First-principles data

MgNb$_{2}$ (P6$_{3}$/mmc) by MACE-MPA-0 (machine-learned potential) => stiffness matrix element C11 125.3 GPa, stiffness matrix element C12 147.1 GPa, stiffness matrix element C13 66.65 GPa, stiffness matrix element C33 279.2 GPa, stiffness matrix element C44 26.61 GPa
Pt$_{2}$Pd$_{2}$GeSi$_{3}$ (Pm), at 15 gigapascals by PBEsol => electronic density of states near the Fermi level (within about 0.2 eV) 0.225 states/eV per atom
zinc-blende HgSe, ε$_{biax}$ = +2.4% in the (001) plane by PBEsol+D3 (remark: doubtful: differences from other cells or methods may come from unequal k-meshes, smearings or other settings) => lowest zone-center optical phonon frequency (negative if imaginary) 126.1 cm-1
YSc$_{2}$N$_{3}$ (I4/mmm), ε$_{biax}$ = -2.25% in the (110) plane by CHGNet 0.3.0 (machine-learned potential) => volume per atom 13 Å3/atom
CsCl-type NiSi by PBEsol => volume per atom 11 Å3/atom; vs experimental value: NiSi (Pnma): volume = 12.09 Å³/atom (diffraction)
AlN by LDA => G$_{VRH}$ 123.8 GPa, aggregate Young's modulus Y (VRH) 310.6 GPa, stiffness matrix element C11 396.4 GPa, stiffness matrix element C12 144.5 GPa, stiffness matrix element C13 112.8 GPa; vs experimental value: shear modulus = 130 GPa, Young's modulus = 310 GPa (ceramic, 99.8% pure), C11 = 410 GPa, C12 = 148.5 GPa (single crystal, ultrasonic pulse-echo), C13 = 100 GPa (wurtzite, 300 K)
Al$_{4}$NSb$_{3}$ (Cmmm) by LDA (remark: doubtful: it relaxed to a cell whose proportions differ from the given one's by over 8%) => calculated energy band gap 0.0 eV
EuBi$_{3}$ (P4/mmm) by optB88-vdW+U (remark: doubtful) => electronic density of states near the Fermi level (within about 0.4 eV) 0.539 states/eV per atom
InAlP$_{2}$ (P$\bar{4}$m2), with the lattice vectors of GaAlP$_{2}$ by PBEsol => mean NN distance 2.328 Å, average distance from the In site to its 4 nearest neighbors 2.437 Å
chalcopyrite AgGaS$_{2}$, ε$_{biax}$ = -1% in the (001) plane by PW91 => calculated energy band gap 1.2 eV; vs experimental value: unstrained AgGaS2 (chalcopyrite, I-42d): band gap = 2.6 eV (direct, approximate)
Pd$_{3}$Fe$_{2}$Ge$_{4}$O$_{14}$ (P321) by PBE+U => lattice constant a 8.204 Å, unit-cell parameter c 4.870 Å
LiCl (Pm$\bar{3}$m) by r2SCAN+D4 => calculated energy band gap 5.3 eV; vs experimental value: LiCl (NaCl structure, Fm-3m): band gap = 9.4 eV
GaAl$_{2}$BN$_{4}$ (P3m1) by PET-OMAD-S (machine-learned potential) => enthalpy of formation -1.0 eV/atom
InAg$_{7}$O$_{4}$ (R$\bar{3}$m) by MACE-MPA-0 (machine-learned potential) (remark: doubtful: it relaxed to a cell whose proportions differ from the given one's by over 8%) => K$_{0}$ 37 GPa
MgZr$_{2}$O$_{5}$ (Cmcm), ε$_{biax}$ = +0.75% in the (001) plane by PBE (remark: doubtful) => directionally averaged hole effective mass (harmonic mean) 1.132 mₑ
fluorite-type SrF$_{2}$ by HSE06@PBE => calculated minimum vertical band gap 9.206 eV